compound	space group	system	experimental value	theory	remark	result
InS	Pnnm	-3.6% biaxial strain in the (100) plane	unstrained InS (orthorhombic, Pnnm): smallest direct gap = 2.58 eV (single crystal, 10 K, optical absorption)	HSE	doubtful: the result may owe much to the strain of another method's geometry	calculated lowest direct band-gap energy E<sub>dir</sub> 2.829 eV
FeCo4Ga3	P4/mmm	-	-	MACE-MPA-0 (machine-learned potential)	-	bulk elastic modulus 181 GPa
Li<sub>2</sub>TlPO<sub>4</sub>	I-42m, No. 121	-	-	mBJ	-	m<sub>e</sub>* 0.77 m₀
InGeTe<sub>2</sub>	R-3m, No. 166	+1% uniaxial strain along [1-100]	-	LDA	-	density of states within about 0.2 eV of the Fermi energy 0.409 states/eV per atom; Fermi-surface average of v<sub>F</sub> 7.688 10⁵ m/s; total energy per atom referenced to zero strain 0.443 meV per atom; uniaxial stress (tension positive) 0.519 GPa
Mo<sub>7</sub>Ir	Pm-3, No. 200	on the lattice of Ta7Ir	-	r²SCAN	doubtful	density of states within about 0.2 eV of the Fermi energy 0.810 states/eV per atom
chalcopyrite CdGeAs2	I-42d	-	highest zone-centre phonon = 273.7 cm⁻¹ (room-temperature micro-Raman)	r²SCAN	without LO-TO splitting	top zone-centre optical mode 262 cm⁻¹
Ca2AuSb	P4/mmm	-	-	GGA-PBEsol	without LO-TO splitting	top zone-centre optical mode 211 cm⁻¹
BeZnSi<sub>2</sub>As<sub>4</sub>	I-42m, No. 121	-	-	LDA	-	m<sub>e</sub>* 0.16 m₀